H2N–Si–NH–Si(O)–F surface dimer under +0.5% strain
functional: DFT (PBE)
strain plus steric repulsion energy: 0.33 eV per dimer
ionisation energy: 4.70 eV

SrZn2As2 [P-3m1]
functional: DFT (r2SCAN)
calculated energy gap: 0.72 eV

ScLiCs2I6 [P-3m1]
functional: r2SCAN+rVV10
volume per atom: 39.7 Å^3/atom

GdHI [P-6m2]
functional: DFT (r2SCAN)
net magnetic moment μ: 2.65 Bohr magnetons per atom

CuTcO4 [I-4], (213) surface
functional: r2SCAN+rVV10
surface energy γ: 0.37 J/m²

Al4SiO4 [Cmc2_1]
functional: hybrid DFT (HSE06)
calculated energy gap: 3.80 eV

Cs2KGaF6 [Fm-3m]
functional: DFT (r2SCAN)
volume per atom: 18.1 Å^3/atom

BSe [R-3m]
functional: hybrid DFT (HSE06)
calculated energy gap: 2.65 eV

NpLi3O5 [C2/m]
functional: r2SCAN+rVV10
volume per atom: 12.3 Å^3/atom

InRbO2 [R-3m]
functional: DFT (r2SCAN)
crystallographic density Dx: 6.22 g/cm3
energy above the lowest-energy combination of other phases: -53 meV per atom
crystal binding energy relative to isolated atoms: 3.94 eV atom⁻¹

Cu3ErCa2 [Amm2], face: (0 0 1)
functional: a learned potential, on slabs that it relaxed and DFT didn't
area-weighted surface energy of the Wulff shape (MLIP-relaxed slabs, no DFT relaxation): 0.76 J/m²
surface area share of the dominant form in the equilibrium morphology (slabs relaxed by ML potential, not DFT): 34 %
flatness of the Wulff construction from slabs optimized with a machine-learned interatomic potential and not with DFT: 1.48
Wulff shape elongation (MLIP-relaxed slabs, no DFT relaxation): 1.04
Wulff particle sphericity Ψ (surface slabs relaxed by a machine-learning force field, not DFT): 0.92
area fraction of {001} facets in the Wulff shape (MLIP-relaxed slabs, no DFT relaxation): 34 %

RhInMgO4 [Imma]
functional: DFT (r2SCAN)
calculated energy gap: 1.39 eV

La2PTe [R-3m], (10-14) slab
functional: DFT (PBE)
vacuum work function: 2.94 eV

Rh3Ru/Ru(0001)
functional: RPBE
d-band center εd: -1.88 eV
energy change of the most favourable swap with the second atomic layer: 0.45 eV

NaBaH3 [R-3c]
functional: DFT (PBE)
calculated Eg^dir: 3.03 eV

IrZnF6 [R-3]
functional: DFT (r2SCAN)
elongation of the Wulff shape: 1.12
flatness of the equilibrium crystal shape: 1
surface area fraction of the dominant form on the equilibrium crystal shape: 99 %
surface energy weighted by Wulff facet area fractions: 0.34 J/m²
formation energy at a particle size of 5 nm: -1.975 eV atom⁻¹
sphericity of the equilibrium crystal shape: 0.81

SnYSbO6 [P-31c]
functional: hybrid DFT (HSE06)
calculated Eg^dir: 5.05 eV

RbPaO3 [R-3]
functional: DFT (r2SCAN)
crystallographic density Dx: 6.02 g/cm3
energy above the lowest-energy combination of other phases: 84 meV per atom
crystal binding energy relative to isolated atoms: 6.37 eV atom⁻¹

Zn4Os [P-3m1]
functional: DFT (PBEsol)
volume per atom: 13.8 Å^3/atom

TiRb4O4 [P-1]
functional: DFT (r2SCAN)
net magnetic moment μ: 0.00 Bohr magnetons per atom

B2 ThTe, (2 1 0) slab
functional: DFT (PBE)
surface energy γ: 0.92 J/m²

negatively charged NV center with Ge at a side site in 3C-SiC containing 2.24% ¹³C and 2% ²⁹Si at a strain of (−2%, −2%, 0%)
functional: r2SCAN hyperfine tensors
expected number of nuclear memories per defect: 0.534

Dion–Jacobson layered perovskite Nb3Sr2CsO10
functional: DFT (r2SCAN)
volume per atom: 15.0 Å^3/atom
experiment: volume 14.71 Å³/atom (diffraction)

BeGaAlTe4 [I-4]
functional: r2SCAN+rVV10
crystallographic density Dx: 5.12 g/cm3
crystal binding energy relative to isolated atoms: 3.42 eV atom⁻¹